Calculated properties

## Sc$_5$Si$_9$ (Amm2, no. 38)
GGA-PBEsol results
mean atomic volume: 16.4 Å³/atom

## Bi$_2$Po$_3$ (R-3m, no. 166)
r2SCAN+rVV10 results
mean atomic volume: 36.8 Å³/atom

## In$_6$WO$_{12}$ (R-3, no. 148)
r2SCAN meta-GGA results
mean atomic volume: 12.3 Å³/atom
measured: volume = 12.19 Å³/atom (diffraction)

## MgIr$_3$O$_8$ (Cmmm, no. 65)
r2SCAN meta-GGA results
mean atomic volume: 10.6 Å³/atom

## Ba$_2$CdTe$_4$ (Pc, no. 7)
r2SCAN+rVV10 results
mean atomic volume: 36.2 Å³/atom

## AlVAs$_2$O$_6$ (R3, no. 146)
r2SCAN+rVV10 results
mean atomic volume: 12.8 Å³/atom

## SiPF$_7$ (R3m, no. 160)
r2SCAN+rVV10 results
mean atomic volume: 16.1 Å³/atom

## Na$_2$ZnSn$_5$ (I-42d, no. 122)
r2SCAN meta-GGA results
mean atomic volume: 28.4 Å³/atom